| crystal | symmetry | case | functional | remark | result | lab value |
|---|---|---|---|---|---|---|
| GaPt6Hf | P4/mmm, No. 123 | - | DFT (LDA) | doubtful: it includes the strain energy of another functional's geometry | E_f -0.78 eV/atom | - |
| TiSi4C5 | I-4 | - | DFT-r2SCAN | - | lowest zone-center optical phonon frequency (negative if imaginary) 297.6 cm^-1; mean high-frequency relative permittivity 8.828; n_avg (long-wavelength limit, mean over directions) 2.971; signed birefringence (n_ε − n_ω) 0.002 | - |
| Ru3W4 | R3m, No. 160 | - | DFT-r2SCAN | - | theoretical density 16.22 g/cm3; mean NN distance 2.575 Å; unit cell dimension a 4.405 Å; lattice constant c 18.98 Å; average distance from the Ru site to its 8 nearest neighbors 2.741 Å | - |
| HfK2TeO6 | Fm-3m, No. 225 | - | r²SCAN+D3(BJ) | without LO-TO splitting | top zone-centre optical mode 861 cm^-1 | - |
| Fr2Li2Hg2TeSe3 | C2 | - | DFT-HSE06 | - | calculated bandgap 1.54 eV | - |
| tetragonal cesium strontium chloride | - | - | PBEsol+D3 | - | E_f -2.64 eV/atom | - |
| platinum(IV) sulfide | P63mc, No. 186 | - | HSE06+D3(BJ) | - | average volume per atom 17.9 Å3/atom | PtS2 (P-3m1): volume 18.26 Å³/atom (diffraction) |
| rhombohedral Bi2Te3 | R-3m | -3.6% uniaxial strain along [1-100] | r²SCAN+D3(BJ) | without LO-TO splitting | top zone-centre optical mode 150 cm^-1 | unstrained Bi2Te3 (rhombohedral, R-3m): highest zone-centre phonon 133 cm⁻¹ (300 K, Raman) |